Computed values

At the r²SCAN level, LiMgPdSn-type VFeCoSi shows a maximum magnetic moment on an individual atom of 1.26 Bohr magnetons, a magnetisation μ$_{0M}$ of 0.52 T, an absolute DOS spin polarization at E$_F$ of 89 % and an energetic preference for ferromagnetism over the lowest-lying alternative ordering of 64 meV per magnetic atom. In the lab, VFeCoSi (alloy, Fm-3m) shows a saturation moment per atom of 0.525 μB (film, 10 K, saturation magnetisation). According to r²SCAN, the sodium thallium manganese sulfide Na$_2$Tl$_3$MnS$_4$ (P1, no. 1) has a net magnetic moment μ of 0.00 μB/atom. According to r²SCAN, Cs4Ni3PtO8 (Amm2) has a density of 4.74 g cm⁻³, a formation energy with respect to competing phases of 19 meV atom⁻¹ and a cohesion energy of 4.07 eV/atom. According to r2SCAN+U, the strontium iron oxide Sr$_2$Fe$_2$O$_5$ (I$\bar{4}$2m, no. 121) has a density of 4.86 g cm⁻³ and a formation energy with respect to competing phases of 87 meV atom⁻¹. At the HSE level, La$_2$O$_2$Te (lanthanum oxytelluride) (I4/mmm, no. 139) shows a theoretical E$_{gap}$ of 2.77 eV. According to r2SCAN+rVV10, Cs$_3$As (cesium arsenide) (I4/mcm, no. 140) has a density of 4.45 g cm⁻³, a formation energy with respect to competing phases of 161 meV atom⁻¹, a cohesion energy of 1.65 eV/atom and an electronic density of states at the Fermi level N(E$_F$) of 0.81 per eV per atom. At the r²SCAN level, the gadolinium osmium carbide Gd$_3$OsC$_4$ (Immm, no. 71) shows a theoretical E$_{gap}$ of 0.00 eV. At the r2SCAN+U level, the lutetium chromium oxide Lu$_7$Cr$_5$O$_{18}$ (P2$_1$/m, no. 11) shows a theoretical direct gap E$_g$^dir of 3.07 eV. According to GGA-PBE, EuGa intermetallic (Pm$\bar{3}$m, no. 221) has a ΔE$_f$ of -0.49 eV/atom. According to GGA-PBE, Ti2Pt3 (I41/a) has a ΔE$_f$ of -0.91 eV/atom. According to r2SCAN+rVV10, the cesium gadolinium selenide CsGdSe$_2$ (R$\bar{3}$m, no. 166) has a maximum magnetic moment on an individual atom of 6.99 Bohr magnetons, a magnetisation μ$_{0M}$ of 0.00 T and an energetic preference for ferromagnetism over the lowest-lying alternative ordering of -2 meV per magnetic atom. At the PBE force theorem, mean field level, the sodium nickel oxide Na$_3$NiO$_3$ (Cmc2$_1$, no. 36) (transition: Néel) shows a MFA Néel temperature from force-theorem J$_{ij}$ of 524 K. According to GGA-PBE, Hf2Pd (I4/mmm) has a net magnetic moment μ of 0.00 μB/atom. According to r²SCAN, MoOsIr (Ama2) has a density of 18.23 g cm⁻³, a formation energy with respect to competing phases of 72 meV atom⁻¹, a cohesion energy of 7.11 eV/atom and an electronic density of states at the Fermi level N(E$_F$) of 0.73 per eV per atom. At the HSEsol level, Be$_5$Ga$_4$B$_6$S$_{20}$ (I$\bar{4}$, no. 82) shows a net magnetic moment μ of 0.00 μB/atom. According to r²SCAN, the europium thallium carbide Eu$_3$TlC (Pm$\bar{3}$m, no. 221) has a cell volume per atom of 27.3 Å³ per atom.